When orthorhombic PbSn<sub>2</sub>SiO<sub>8</sub> (Cmmm, no. 65) is calculated with DFT-HSE06, the calculated direct gap E<sub>g</sub>,dir is 1.963 eV.
When ScTi3 (Cmcm) is calculated with DFT-PBEsol, the bulk modulus B<sub>0</sub> is 98 GPa.
We ran AM05 on tetragonal InAu<sub>2</sub>SnSb<sub>2</sub> (P-4m2, no. 115) and found that its E<sub>form</sub> is -0.07 eV atom⁻¹.
When beta-TaNO (biaxial ε<sub>∥</sub> = -0.8%, (010) plane) is calculated with DFT-r2SCAN, the length of lattice vector a is 4.933 Å, the length of lattice vector b is 5.062 Å, the unit-cell edge length c is 5.145 Å, the ρ is 11.06 g/cm^3, the mean nearest-neighbour (NN) spacing is 2.023 Å and the shortest O nearest-neighbour distance is 2.012 Å. As measured, TaNO (baddeleyite (monoclinic), P21/c) has a = 4.967, b = 5.035, c = 5.183 Å (300 K, powder XRD, on the paper's own axes).
We ran MACE-MPA-0 (machine-learned potential) on tetragonal Ga<sub>4</sub>Co<sub>3</sub>Fe (P4/mmm, no. 123) and found that its lowest zone-centre optic mode frequency (negative when imaginary) is 90.20 cm-1.
We ran DFT-PBEsol on tetragonal AgRuTiY (P4mm, no. 99) and found that its lowest zone-centre optic mode frequency (negative when imaginary) is 94.44 cm-1, its basal-plane resistivity due to electron-phonon scattering at 300 K is 34.85 μΩ-cm, its phonon-limited resistivity along the c axis at 300 K is 41.24 μΩ-cm, its electron-phonon mass enhancement parameter λ is 0.525 and its 300 K electron mean free path is 3.467 nm.
We ran SevenNet-0 (machine-learned potential) on Sr2CuInO3S (P4/nmm) (remark: without LO-TO splitting) and found that its ω<sub>max</sub>(Γ) is 602 cm-1.
We ran DFT-PBEsol on rhombohedral SnIn<sub>2</sub>ZnO<sub>6</sub> (R-3, no. 148) and found that its electron effective mass is 0.18 m0.
When orthorhombic GaW (Cmcm, no. 63) is calculated with mBEEF, the average DOS within approximately ±0.2 eV of the Fermi level is 0.649 states/eV per atom and the mean carrier speed at the Fermi energy is 4.411 10⁵ m/s.
We ran LAK on AlNiF6 (R-3) (on the lattice of CrNiF6) and found that its highest spin magnetic moment among all atomic sites is 2.257 μ_B.
We ran DFT-HSE06 on trigonal InB<sub>3</sub>P<sub>2</sub>As<sub>2</sub> (P3m1, no. 156) and found that its E<sub>form</sub> is -0.13 eV atom⁻¹.
When monoclinic Al<sub>6</sub>ZnCa<sub>2</sub> (C2/m, no. 12) is calculated with r2SCAN+SOC, the average DOS within approximately ±0.2 eV of the Fermi level is 0.345 states/eV per atom.